DFT results

FePt2 (P-3m1), on the lattice of FeCo2 / PW91 / magnetic moment: 0.89 μB/atom
Fe5Co2PtNi2 (P4/mmm) / DFT-PBEsol / magnetic moment: 1.87 μB/atom
Fe4CoNi (Pm) / DFT-PBEsol / magnetic moment: 2.05 μB/atom
ordered Mn2Ga0.5Al0.5B2 (C2/m) / DFT-PBE / magnetic moment: 0.17 μB/atom
VSSe, isolated sheet / DFT-PBE / magnetic moment: 0.30 μB/atom
MnFePt6 (P4/mmm), on the lattice of MnFeNi6 / DFT-PBEsol / magnetic moment: 0.89 μB/atom
MnCoPdNi (Pmmm), -3% biaxial strain in the (100) plane / DFT-PBEsol / magnetic moment: 1.32 μB/atom
calcite-type vanadium(III) borate / DFT (LDA) / magnetic moment: 0.40 μB/atom [experiment: saturation moment per atom = 0.362 μB (single crystal, static magnetisation)]
MgNiTi2O6 (R3), -1% biaxial strain in the (0001) plane / DFT-PBEsol / magnetic moment: 0.20 μB/atom
Lu2CoIn3 (P63/mmc), +2.4% uniaxial strain along [0001], other dimensions held / DFT-PBEsol / magnetic moment: 0.04 μB/atom
SrCaVO4 (I4mm), -0.8% uniaxial strain along [001] / revPBE / magnetic moment: 0.12 μB/atom
MoAl2 (Fm-3m) / DFT-PBE (remark: doubtful) / magnetic moment: 0.39 μB/atom
MnCdSn2O6 (R3), on the lattice of CaCdSn2O6 / DFT-PBEsol / magnetic moment: 0.50 μB/atom
Ag2MnSn2F14 (C2/m) / PBE+U / magnetic moment: 0.26 μB/atom
L10 NiFe (P4/mmm) / LAK / magnetic moment: 1.81 μB/atom [experiment: Fe0.5Ni0.5 (alloy, Fm-3m): saturation moment per atom = 1.65 μB (magnetisation)]
CoPd2Ni (Cmmm) / revPBE / magnetic moment: 0.85 μB/atom